DFT results

Compound  Symmetry  Case  Functional  Calculated min. direct gap [eV]  experiment
Ba8Sn4S15  Pca21  on the r2SCAN+rVV10 structure  PBE0  3.55  band gap = 2.31 eV (orthorhombic)
corundum-type Mg4O9Ta2  -  on the r2SCAN structure  QSGW  8.22  -
EuMg2Sb2  P-3m1  -  r²SCAN+D3  0.27  -
monoclinic AgIn3K2Se6  No. 15  on the r2SCAN+rVV10 structure  G0W0@r²SCAN  2.52  -
GdPdBi  F-43m  -  HSEsol  0.60  band gap = 0.07 eV (polycrystal, thermal activation of resistivity above room temperature)
Li2MoO3(TeO3)  P21/c  on the r2SCAN structure  DD-RSH-CAM with spin-orbit coupling  5.50  -
TeI4  I41/amd  -  r²SCAN+D4  1.88  -
NASICON-type O12P3RbTi2  -  -  B3LYP  4.61  -